We ran r2SCAN+rVV10 on CsCeCuS₃ (space group Cmcm) and found that its shear modulus is 23 GPa and its E-modulus is 58 GPa. We ran Boltzmann equation in r2SCAN on Bi₃Mo₂SbO₁₂ (space group P1) and found that its Wigner coherence term as a fraction of the total lattice thermal conductivity at 300 K (r2SCAN, Boltzmann transport) is 36.23 %, its lattice thermal conductivity anisotropy ratio κ_max/κ_min at 300 K (BTE, r2SCAN) is 1.64, its minimum over directions of the lattice thermal conductivity κl at 300 K from r2SCAN Boltzmann transport is 1.07 W/m·K, its average frequency-normalised phonon linewidth at 300 K (Boltzmann transport, r2SCAN) is 4.71 % and its average lattice thermal conductivity at 300 K from the Boltzmann transport equation with r2SCAN is 1.48 W/m·K. We ran r2SCAN on MgHgTe₂ (space group I-42d) and found that its volumetric mass density is 5.75 g/cm3, its energy above the convex hull of competing phases is 14 meV per atom and its energy of cohesion is 2.29 eV atom⁻¹. We ran r2SCAN on the (10-11) surface of WAl5 (space group P6322) and found that its work function φ is 4.27 eV. When La₂Fe₂Co₁₅ (space group R-3m) is calculated with r2SCAN+DMFT at 600 K with a fixed double counting, paramagnetic, with an assumed rate for phonons, the DMFT resistivity at 600 K is 76 micro-ohm cm and the thermoelectric power calculated within DMFT at 600 K is 1.4 μV/K. Experiment gives MgAl2O4 (Fd-3m) a volume of 9.87 Å³/atom (diffraction). We ran r2SCAN+U on MgAl2O4 spinel (space group Fd-3m) and found that its cell volume per atom is 9.4 Å³/atom. When Pd₇Cu (space group Fm-3m) is calculated with r2SCAN, the shear modulus is 58 GPa and the E-modulus is 157 GPa. When the (0001) surface of Sr₃SnN₃ (space group R-3) is calculated with r2SCAN, the surface energy γ is 0.74 J m-2. We ran Boltzmann equation in r2SCAN+U, with Li's mass set to 100 on Li₂VF₆ (space group P4₂/mnm) (temperature: 300, mass of: Li, mass: 100.0) (remark: without scattering by spins) and found that its lattice thermal conductivity along the b axis at 300 K (BTE, r2SCAN+U) with the atomic mass of one element modified is 1.56 W/m·K and its phonon thermal conductivity in the c direction at 300 K from the BTE with r2SCAN+U force constants and an artificial mass for one element is 1.28 W/m·K. We ran r2SCAN+rVV10 on Ca₅Al₂Bi₆ (space group Pbam) and found that its plasma frequency ωp along a is 2.16 eV, its ωp (E ∥ b) is 0.92 eV, its plasma energy along the c direction is 1.86 eV and its max. eigenvalue of the ωp tensor is 2.16 eV. When Ca4Ti3O10 (space group Pbca) is calculated with HSE06, the calculated smallest valence-to-conduction band separation at the same k-point is 4.10 eV, the volumetric mass density is 3.90 g/cm3 and the energy above the convex hull of competing phases is 17 meV per atom. Experiment gives Bi2O3 (P-421c) a band gap of 2.58 eV (β, tetragonal). When tetragonal β-Bi₂O₃ is calculated with HSE06, the calculated smallest valence-to-conduction band separation at the same k-point is 2.54 eV. When ZnPt₃O₆ (space group Cmmm) is calculated with r2SCAN, the lattice thermal conductivity along the a axis at 300 K from the Boltzmann transport equation with r2SCAN is 21.76 W/m·K, the r2SCAN lattice thermal conductivity κL in the b direction at 300 K from the phonon Boltzmann equation is 16.53 W/m·K, the lattice thermal conductivity along the c axis at 300 K (BTE, r2SCAN) is 27.67 W/m·K, the Λ at κ_cum/κL = 0.5 (r2SCAN phonon BTE, 300 K) is 112.2 nm, the lattice contribution to the thermal conductivity at 300 K (directional average, single isotope per element, r2SCAN + BTE) is 22.34 W/m·K and the four-phonon scattering fraction for heat-carrying modes at 300 K from the Boltzmann transport equation with r2SCAN is 12.0 %. When Te2SeO7 (space group Pmn21) is calculated with HSE06, the calculated Eg is 4.53 eV. We ran r2SCAN, with independent particles on Mo₅As₄ (space group I4/m) and found that its extinction coefficient κ of the film at a wavelength of 365 nm is 2.88 and its film refractive index at 365 nm is 3.20. When Y₂BeO₄ (space group Pnma) is calculated with HSE06, the lattice thermal conductivity along the a axis at 300 K from the Boltzmann transport equation with HSE06 is 3.44 W/m·K, the lattice thermal conductivity along the b axis at 300 K from the Boltzmann transport equation with HSE06 is 4.87 W/m·K, the κL along c at 300 K (HSE06, phonon BTE) is 3.60 W/m·K, the MFP below which phonons contribute 50% of κ_lat at 300 K (HSE06, BTE) is 28.0 nm, the orientation-averaged phonon thermal conductivity at 300 K excluding phonon-isotope scattering (BTE with the HSE06 hybrid functional) is 3.98 W/m·K and the 4-phonon scattering normalised by total scattering for heat-transporting modes at 300 K (phonon Boltzmann equation, HSE06 hybrid DFT) is 13.0 %. When Ba3Sn2 (space group I4/mmm) is calculated with r2SCAN+rVV10, the formation energy from the elements is -0.61 eV atom⁻¹. We ran r2SCAN on Y6Tl2N (space group Fm-3m) and found that its formation energy from the elements is -0.68 eV atom⁻¹. As measured, CaCO3 (Pnma) has a thermal conductivity of 2.23 W/(m K) (aragonite) and a thermal conductivity of 2.23 W/(m K) (aragonite, polycrystal, 298 K). We ran r2SCAN on aragonite (CaCO₃) and found that its lattice thermal conductivity along the a axis at 300 K from the Boltzmann transport equation with r2SCAN is 2.54 W/m·K, its r2SCAN lattice thermal conductivity κL in the b direction at 300 K from the phonon Boltzmann equation is 2.49 W/m·K, its lattice thermal conductivity along the c axis at 300 K (BTE, r2SCAN) is 2.31 W/m·K, its Λ at κ_cum/κL = 0.5 (r2SCAN phonon BTE, 300 K) is 6.5 nm, its lattice contribution to the thermal conductivity at 300 K (directional average, single isotope per element, r2SCAN + BTE) is 2.52 W/m·K and its four-phonon scattering fraction for heat-carrying modes at 300 K from the Boltzmann transport equation with r2SCAN is 24.9 %. When Ca₂CdN₂ (space group I4/mmm) is calculated with r2SCAN, the magnetic moment per atom is 0.00 Bohr magnetons per atom. When Bi₂SbTe₃ (space group P-3m1) is calculated with Boltzmann equation in r2SCAN+rVV10, the Wigner coherence term as a fraction of the total lattice thermal conductivity at 300 K (r2SCAN, Boltzmann transport) is 7.02 % and the mode-averaged phonon linewidth normalized by frequency at 300 K in r2SCAN with van der Waals corrections is 1.8 %. When Hf₂(CN₂)N₂ (space group P-3m1) is calculated with HSE06, the lattice thermal conductivity along the a axis at 300 K from the Boltzmann transport equation with HSE06 is 3.30 W/m·K, the lattice thermal conductivity along the b axis at 300 K from the Boltzmann transport equation with HSE06 is 3.30 W/m·K, the κL along c at 300 K (HSE06, phonon BTE) is 3.31 W/m·K, the MFP below which phonons contribute 50% of κ_lat at 300 K (HSE06, BTE) is 7.5 nm, the orientation-averaged phonon thermal conductivity at 300 K excluding phonon-isotope scattering (BTE with the HSE06 hybrid functional) is 3.31 W/m·K and the 4-phonon scattering normalised by total scattering for heat-transporting modes at 300 K (phonon Boltzmann equation, HSE06 hybrid DFT) is 23.9 %. We ran Ziman's formula (on r2SCAN's electron-phonon coupling, with PBEsol's spin-orbit correction) on Sc₄SbS₂ (space group C2/m) (spin-orbit: if heavy) and found that its temperature coefficient of the phonon-limited resistivity at 300 K is 0.375 % per K. We ran r2SCAN+U on PdCrF₆ (space group P-1) and found that its volumetric mass density is 4.72 g/cm3 and its energy above the convex hull of competing phases is 42 meV per atom.